{"compound": "CuAu-ordered CuInS2", "space_group": "P-4m2, #115", "system": "P on the In site (P_In), 1/8 substitution", "method": "r²SCAN", "lattice constant a [Å]": 3.914, "lattice constant c [Å]": 5.499, "mean distance from the doped site to its 4 nearest neighbours [Å]": 2.431, "change in volume per atom [%]": -0.744}
{"compound": "Cs2Sb2Al2O7", "space_group": "P-3m1, #164", "method": "r²SCAN", "lattice constant a [Å]": 5.725, "lattice constant c [Å]": 8.955}
{"compound": "CaCuO2", "space_group": "P4/mmm, #123", "experiment": "a = 3.853, c = 3.177 Å (powder)", "method": "r²SCAN", "lattice constant a [Å]": 3.833, "lattice constant c [Å]": 3.164}
{"compound": "Fe2CrO5", "space_group": "C2/c, #15", "method": "GGA-PBEsol", "lattice constant a [Å]": 9.316, "lattice constant b [Å]": 4.812, "lattice constant c [Å]": 6.863}
{"compound": "HfMoN2", "space_group": "Pnma, #62", "method": "r²SCAN", "lattice constant a [Å]": 5.481, "lattice constant b [Å]": 3.025, "lattice constant c [Å]": 10.46, "density [g/cm³]": 11.59, "mean distance to the nearest neighbour [Å]": 2.153, "shortest distance between two atoms [Å]": 2.108}
{"compound": "CaRhSi", "space_group": "P4/nmm, #129", "system": "Ni on the Si site (Ni_Si), 1/8 substitution", "method": "r²SCAN", "lattice constant a [Å]": 4.130, "lattice constant c [Å]": 6.899, "mean distance from the doped site to its 4 nearest neighbours [Å]": 2.586, "change in volume per atom [%]": 0.400}
{"compound": "In2Al3P2As3", "space_group": "Cm, #8", "system": "Sn on the Al site (Sn_Al) (next to 1 As and 3 P), 1/15 substitution", "method": "r²SCAN", "lattice constant a [Å]": 13.49, "lattice constant b [Å]": 4.113, "lattice constant c [Å]": 10.01, "mean distance from the doped site to its 4 nearest neighbours [Å]": 2.632, "change in volume per atom [%]": 1.419}
{"compound": "AgGaSSe", "space_group": "I2_12_12_1, #24", "system": "Sb on the Se site (Sb_Se), 25% Sb doping", "method": "r²SCAN", "lattice constant a [Å]": 5.698, "lattice constant b [Å]": 6.015, "lattice constant c [Å]": 11.04, "mean distance from the doped site to its 4 nearest neighbours [Å]": 2.651, "change in volume per atom [%]": 2.359}